Q: What does TPSS give for NiFe in P-6m2, #187?
A: The magnetic moment is 1.57 Bohr magnetons per atom.
Experimentally, NiFe (alloy, Fm-3m) has a saturation moment per atom of 1.64 μB (magnetic induction).

Q: What does GGA-PBEsol give for In5PAs4 in I-4 (-1% biaxial strain in the (001) plane)?
A: The V/N is 27.4 Å^3/atom.

Q: What does GGA-PBE give for AlB5N6 in P3m1 (-2% uniaxial strain along [1-100])?
A: The calculated energy band gap is 2.99 eV.

Task: estimate the MACE-MPA-0 (machine-learned potential) result for hcp lithium in P63/mmc, #194.
Answer: V/N 20.0 Å^3/atom
Measurements on it find a volume of 21.34 Å³/atom (78 K, diffraction).

Q: What does GGA-PBEsol give for BaSrZr2O6 in Amm2 (+1% uniaxial strain along [001], other dimensions held)?
A: The calculated lowest direct band-gap energy E_dir is 3.468 eV.

Task: estimate the GGA-PBEsol result for KFe2P2 in I4/mmm, #139.
Answer: mass per unit volume 4.060 g/cm3, ⟨dNN⟩ 2.398 angstrom, lattice parameter a 3.749 angstrom, lattice parameter c 12.38 angstrom and mean distance between the phosphorus site and the 4 closest atoms 2.166 angstrom

Task: estimate the r²SCAN result for a sheet of WTeSe.
Answer: VBM depth below vacuum 4.99 eV

Task: estimate the GGA-PBE result for MgZnO2 in Pm, #6 (+1% biaxial strain in the (010) plane).
Answer: longest Zn bond length in the first coordination shell 2.035 angstrom and perpendicular strain ε⊥ along the (010) normal -0.950 %

Q: What does r²SCAN give for BaPbZrNbO6 in Pmmm?
A: The density of electronic states g(E) within roughly 0.2 eV on either side of the Fermi level is 0.311 states/eV per atom.

Task: estimate the PET-OMat-S (machine-learned potential) result for HfWN2 in P-6m2, #187.
Answer: bulk modulus B 307 GPa

Q: What does r²SCAN give for Pb2ZnSSe2 in I-4m2, #119?
A: The formation enthalpy is -0.51 eV/atom.

Q: What does MACE-MPA-0 (machine-learned potential) give for PdAu4 in C2/m, #12 (+1.5% biaxial strain in the (010) plane)?
A: The V/N is 17.7 Å^3/atom.

Task: estimate the MACE-MPA-0+D3(BJ) (machine-learned potential) result for SrTi2B2O7 in R32 (remark: without LO-TO splitting).
Answer: highest phonon wavenumber at q = 0 (without LO–TO splitting) 1139 cm⁻¹

Q: What does r²SCAN give for Ba4Hf3ZrS12 in P-1 (-2% uniaxial strain along [001])?
A: The lattice parameter a is 7.073 angstrom, the lattice constant b is 7.079 angstrom, the lattice parameter c is 9.766 angstrom, the mass per unit volume is 5.300 g/cm3, the ⟨dNN⟩ is 2.633 angstrom and the min. Ba–1NN distance is 3.133 angstrom.

Q: What does PET-OMAD-S (machine-learned potential) give for B3NP2 in P3m1, #156?
A: The bulk modulus B is 198 GPa.

Q: What does PET-MAD-S 1.6 (machine-learned potential) give for BeHg2 in Amm2, #38 (remark: without LO-TO splitting)?
A: The highest phonon wavenumber at q = 0 (without LO–TO splitting) is 404 cm⁻¹.